## InScYN3 (P3m1, no. 156), (10-10) plane strained biaxially by +0.8%
DFT (PBEsol) results
unit-cell edge length c: 8.013 angstrom
density ρ: 6.283 g/cc
mean NN distance: 2.301 angstrom
shortest In–X distance (X in the first shell): 2.318 angstrom
largest In–ligand distance in the first coordination shell: 2.379 angstrom
relative change in the (10-10) interplanar spacing: -0.483 %

## Ru3LaSi2 (P6/mmm, no. 191), (0001) plane strained biaxially by +3%
DFT (PBEsol) results
remark: doubtful
unit-cell edge length c: 3.423 angstrom
measured: unstrained Ru3LaSi2 (P6/mmm): a = 5.676, c = 3.558 Å (powder XRD at room temperature)

## Al2ScGaO6 (R3, no. 146), (11-20) plane strained biaxially by -0.8%
DFT (PBE) results
unit-cell edge length c: 13.39 angstrom
density ρ: 4.497 g/cc
mean NN distance: 1.921 angstrom
shortest O–X distance (X in the first shell): 1.884 angstrom
largest O–ligand distance in the first coordination shell: 2.203 angstrom
relative change in the (11-20) interplanar spacing: 0.611 %

## Ti4CN (I-4m2, no. 119), -2% axial strain in the [100] direction
DFT (PBEsol) results
unit-cell edge length c: 8.850 angstrom
density ρ: 4.787 g/cc
mean NN distance: 2.051 angstrom
shortest Ti–X distance (X in the first shell): 2.044 angstrom
largest Ti–ligand distance in the first coordination shell: 2.096 angstrom
avg. transverse strain ε_T: 0.428 %

## Zr2Hf3CN4 (R3m, no. 160), (10-10) plane strained biaxially by +2%
DFT (PBEsol) results
unit-cell edge length c: 40.08 angstrom
density ρ: 10.87 g/cc
mean NN distance: 2.258 angstrom
shortest Hf–X distance (X in the first shell): 2.229 angstrom
largest Hf–ligand distance in the first coordination shell: 2.336 angstrom
relative change in the (10-10) interplanar spacing: -1.392 %

## chalcopyrite copper aluminum sulfide, +1.5% axial strain in the [100] direction
DFT (PBE) results
unit-cell edge length c: 10.51 angstrom
density ρ: 3.384 g/cc
mean NN distance: 2.298 angstrom
shortest Al–X distance (X in the first shell): 2.286 angstrom
largest Al–ligand distance in the first coordination shell: 2.287 angstrom
avg. transverse strain ε_T: -0.545 %
measured: unstrained CuAlS2 (chalcopyrite, I-42d): a = 5.323, c = 10.44 Å (298 K), density 3.47 g/cm³

## Si3C (R3m, no. 160)
DFT (PBEsol) results
unit-cell edge length c: 18.06 angstrom

## RuHfSr2O6 (I4/m, no. 87), -2.4% axial strain in the [110] direction
DFT (PBE) results
unit-cell edge length c: 8.186 angstrom
density ρ: 7.062 g/cc
mean NN distance: 2.121 angstrom
shortest O–X distance (X in the first shell): 1.959 angstrom
largest O–ligand distance in the first coordination shell: 2.076 angstrom
avg. transverse strain ε_T: 0.485 %

## Bi2Mn2Ba (I4/mmm, no. 139), (100) plane strained biaxially by +2.4%
DFT (PBEsol) results
unit-cell edge length c: 14.49 angstrom
density ρ: 7.857 g/cc
mean NN distance: 2.947 angstrom
shortest Mn–X distance (X in the first shell): 2.765 angstrom
largest Mn–ligand distance in the first coordination shell: 3.117 angstrom
relative change in the (100) interplanar spacing: -1.634 %
measured: unstrained Bi2Mn2Ba (ThCr2Si2-type tetragonal, I4/mmm): a = 4.49, c = 14.687 Å (300 K, powder XRD)

## ZrTaC2 (R-3m)
DFT (PBEsol) results
remark: doubtful
unit-cell edge length c: 15.82 angstrom

## SnGeSeTe (R3m, no. 160), (11-20) plane strained biaxially by +0.5%
DFT (PBE) results
unit-cell edge length c: 21.81 angstrom
density ρ: 5.822 g/cc
mean NN distance: 2.865 angstrom
shortest Se–X distance (X in the first shell): 2.862 angstrom
largest Se–ligand distance in the first coordination shell: 3.139 angstrom
relative change in the (11-20) interplanar spacing: -0.246 %

## GaInSeTe (P-6m2, no. 187), +3.6% axial strain in the [11-20] direction
PBE+D3(BJ) results
unit-cell edge length c: 16.53 angstrom
density ρ: 5.397 g/cc
mean NN distance: 2.647 angstrom
shortest Se–X distance (X in the first shell): 2.549 angstrom
largest Se–ligand distance in the first coordination shell: 2.592 angstrom
avg. transverse strain ε_T: -0.916 %

## hydrogen chloride (I4mm, no. 107), under an applied pressure of 3 GPa
r2SCAN+D3(BJ) results
unit-cell edge length c: 4.869 angstrom
density ρ: 1.974 g/cc
mean NN distance: 1.284 angstrom
shortest Cl–X distance (X in the first shell): 1.284 angstrom
largest Cl–ligand distance in the first coordination shell: 1.284 angstrom
measured: HCl (cubic, Fm-3m) at ambient pressure: density 1.48 g/cm³ (98.36 K)

## silicon dioxide (I-4, no. 82), (110) plane strained biaxially by -0.75%
DFT (PBE) results
unit-cell edge length c: 5.048 angstrom
density ρ: 2.034 g/cc
mean NN distance: 1.623 angstrom
shortest O–X distance (X in the first shell): 1.621 angstrom
largest O–ligand distance in the first coordination shell: 1.629 angstrom
relative change in the (110) interplanar spacing: 0.153 %
measured: unstrained SiO2 (amorphous, fused quartz): density 2200 kg/m³ (298 K)

## HfSi3O8 (Fmm2)
DFT (PBEsol) results
remark: doubtful
unit-cell edge length c: 13.86 angstrom
Hf-site bond length averaged over the 4 nearest neighbours: 1.918 angstrom

## GaNi3Li2 (R-3m, no. 166), (10-10) plane strained biaxially by -1%
DFT (PBEsol) results
unit-cell edge length c: 11.54 angstrom
density ρ: 5.758 g/cc
mean NN distance: 2.479 angstrom
shortest Ga–X distance (X in the first shell): 2.359 angstrom
largest Ga–ligand distance in the first coordination shell: 2.363 angstrom
relative change in the (10-10) interplanar spacing: 0.748 %

## rubidium hexafluoroarsenate(V) (R-3, no. 148), under an applied pressure of 6 GPa
DFT (PBE) results
remark: doubtful
unit-cell edge length c: 14.20 angstrom

## Cd3BN3 (P4/mmm, no. 123), +1% axial strain in the [100] direction
DFT (PBEsol) results
unit-cell edge length c: 8.457 angstrom
density ρ: 6.998 g/cc
mean NN distance: 1.889 angstrom
shortest B–X distance (X in the first shell): 1.357 angstrom
largest B–ligand distance in the first coordination shell: 1.357 angstrom
avg. transverse strain ε_T: -0.315 %

## Ti3Zr3C4 (P3m1, no. 156)
DFT (PBEsol) results
remark: doubtful
unit-cell edge length c: 15.73 angstrom

## SnZrSr2O6 (I4/m, no. 87), (100) plane strained biaxially by -2.4%
DFT (PBEsol) results
unit-cell edge length c: 8.060 angstrom
density ρ: 6.089 g/cc
mean NN distance: 2.138 angstrom
shortest Sn–X distance (X in the first shell): 2.005 angstrom
largest Sn–ligand distance in the first coordination shell: 2.063 angstrom
relative change in the (100) interplanar spacing: 1.962 %

## Pb3AgLa5 (P63/mcm, no. 193), (10-10) plane strained biaxially by +0.8%
r2SCAN meta-GGA results
unit-cell edge length c: 7.060 angstrom
density ρ: 7.981 g/cc
mean NN distance: 3.306 angstrom
shortest La–X distance (X in the first shell): 3.180 angstrom
largest La–ligand distance in the first coordination shell: 3.695 angstrom
relative change in the (10-10) interplanar spacing: -0.670 %
measured: unstrained Pb3AgLa5 (P63/mcm): a = 9.773, c = 6.89 Å (powder X-ray diffraction)

## BiCd2Cl (R3m, no. 160)
PBE+D3(BJ) results
remark: doubtful
unit-cell edge length c: 20.04 angstrom

## defect chalcopyrite cadmium selenogallate, (110) plane strained biaxially by +1.5%
r2SCAN meta-GGA results
unit-cell edge length c: 10.97 angstrom
density ρ: 5.058 g/cc
mean NN distance: 2.461 angstrom
shortest Cd–X distance (X in the first shell): 2.663 angstrom
largest Cd–ligand distance in the first coordination shell: 2.677 angstrom
relative change in the (110) interplanar spacing: -0.979 %
measured: unstrained CdGa2Se4 (defect chalcopyrite, I-4): a = 5.743, c = 10.73 Å (298 K), density 5.32 g/cm³

## TaAuLiCl6 (R3, no. 146), -3% axial strain in the [1-100] direction
rev-vdW-DF2 results
unit-cell edge length c: 17.51 angstrom
density ρ: 4.818 g/cc
mean NN distance: 2.418 angstrom
shortest Au–X distance (X in the first shell): 2.449 angstrom
largest Au–ligand distance in the first coordination shell: 2.552 angstrom
avg. transverse strain ε_T: 1.176 %